Simulation summary

- AgInTe4 in P-1: optB88-vdW calculated E_gap 0.00 eV
- CoNiCu2 in R-3m: PBEsol+DMFT calculated E_gap 0.00 eV
- Te in Pm-3m, (111) surface, 9.1 Å film: WC calculated E_gap 0.00 eV; vs lab value: bulk Te (P3121): band gap 0.33 eV
- Ga4AlAs4Sb in R3m, (11-20) face, 4.1 Å film: hybrid DFT (HSE06) calculated E_gap 2.16 eV
- ordered Hg0.75Zn0.25S in Cm, (010) face, 4.0 Å film: HISS+SOC calculated E_gap 2.76 eV
- BaSI in C2/m, (010) face, 12.7 Å film: HSEsol+SOC calculated E_gap 2.60 eV
- CsBH4, (001)-oriented slab, about 14 Å thick (on the ordered crystal's own axes): GW (G0W0 from PBEsol) (remark: doubtful) calculated E_gap 8.56 eV
- Cs2AgBiI5Br in I4mm: DFT (r2SCAN) calculated E_gap 1.16 eV